## YPdZn (space group P-62m)
r²SCAN results
density: 7.40 g/cm³
energy above competing phases: 13 meV/atom
cohesive energy: 3.99 eV/atom
states at Fermi level: 0.72 per eV per atom

## RuCu2H6 (space group Fm-3m)
r²SCAN results
net magnetic moment: 0.0 μB/atom

## RbNbB2O6 (space group Pmn21)
r²SCAN+rVV10 results
bulk modulus: 53 GPa

## BaFe2Cl8 (space group I-4)
r²SCAN+rVV10 results
volume: 29 Å³/atom

## Zr3Pd3Bi4 (space group I-43d)
r²SCAN+rVV10 results
density: 10.80 g/cm³
energy above competing phases: 65 meV/atom
cohesive energy: 4.66 eV/atom

## wurtzite ZnTe (space group P63mc)
r²SCAN+rVV10 results
shear modulus: 25 GPa
Young's modulus: 64 GPa
measured: ZnTe (F-43m): shear modulus 23.5 GPa, Young's modulus 61.1 GPa

## AgVF7 (space group Imma)
r²SCAN+U results
energy above competing phases: 21 meV/atom

## CsLi2TaS4 (space group I-42m)
r²SCAN+rVV10 results
density: 3.67 g/cm³
cohesive energy: 4.45 eV/atom

## zinc manganese oxide (space group I4_1/a)
r²SCAN+U results
largest atomic moment: 3.33 μB
magnetisation: 0.00 T
lead of parallel spins over the best other order: -16 meV per magnetic atom

## Li3SbSe4 (space group P-43m)
HSE06 results
theoretical least direct gap: 2.97 eV
density: 2.93 g/cm³
energy above competing phases: 45 meV/atom

## MnNbS3 (space group R32)
r²SCAN+rVV10 results
net magnetic moment: 0.0 μB/atom

## zirconium(II) chloride (space group C2/m)
r²SCAN+D4 results
density: 3.78 g/cm³
states at Fermi level: 0.25 per eV per atom

## CsYb2I5 (space group I4/mcm)
HSE06 results
theoretical least direct gap: 3.21 eV

## aluminium arsenite (space group R-3), species: H2O O2
r²SCAN+rVV10 results
energy given off on taking up H2O: 1.03 eV per molecule
mass that the first step takes up as H2O: 6.0 %
energy given off on taking up O2: 3.51 eV per molecule
mass that the first step takes up as O2: 10.7 %

## K2TeBr4 (space group P4/mmm)
r²SCAN results
density: 3.36 g/cm³
energy above competing phases: 49 meV/atom
cohesive energy: 2.59 eV/atom

## RbBeAs (space group P21/m)
r²SCAN+rVV10 results
density: 3.41 g/cm³
cohesive energy: 3.11 eV/atom

## arsenic(V) fluoride (space group P6_3/mmc)
r²SCAN+D4 results
theoretical band gap: 6.0 eV

## demicheleite-(Cl) (bismuth thiochloride)
HSE06 results
theoretical least direct gap: 2.68 eV
measured: band gap 1.89 eV (experimental value quoted from Springer Materials)

## TlNbF6 (space group R-3)
HSE06 results
theoretical least direct gap: 5.28 eV

## Na2ZnSnS4 (space group I-4)
HSE06 results
formation energy: -0.9 eV/atom

## ScCrS3 (space group R-3)
r²SCAN results
mean voltage with Li down to 0.05 V: 0.92 V
capacity for Li down to 0.05 V: 833 mAh/g
change of volume with Li down to 0.05 V: 84 %

## Li3Fe5S8 (space group P1)
r²SCAN+rVV10 results
density: 2.99 g/cm³
cohesive energy: 4.20 eV/atom

## Cs2CaThO4 (space group Pnnm)
a fit to the RPA's screening (on r²SCAN's bands) results
inverse range of the screening: 1.34 Å⁻¹

## Ruddlesden–Popper Na2Eu2Ti3O10
r²SCAN results
largest atomic moment: 6.16 μB
magnetisation: 0.68 T
size of the spin polarisation at Fermi level: 100 %
lead of parallel spins over the best other order: 19 meV per magnetic atom

## MnCoSn (space group P6_3/mmc)
PBE results
volume: 15 Å³/atom

## LiFeSiO4 (space group I-4)
r²SCAN+U results
formation energy: -2.4 eV/atom

## AlCr3O6 (space group P2)
r²SCAN+U results
largest atomic moment: 2.39 μB
magnetisation: 0.00 T
lead of parallel spins over the best other order: -47 meV per magnetic atom

## K2LiCrF6 (space group P4/mmm)
r²SCAN+U results
theoretical least direct gap: 3.31 eV

## perovskite YVO3 (space group Pnma)
r²SCAN results
volume: 11 Å³/atom
measured: volume 11.14 Å³/atom (diffraction)

## Ti4GaAs (space group I422)
r²SCAN results
volume: 16 Å³/atom

## K4Cu4Fe3S8 (space group I222)
r²SCAN results
theoretical least direct gap: 1.01 eV

## thallium monobromide (space group R-3)
HSE06 results
theoretical least direct gap: 2.94 eV
measured: TlBr (Pm-3m): smallest direct gap 3.02 eV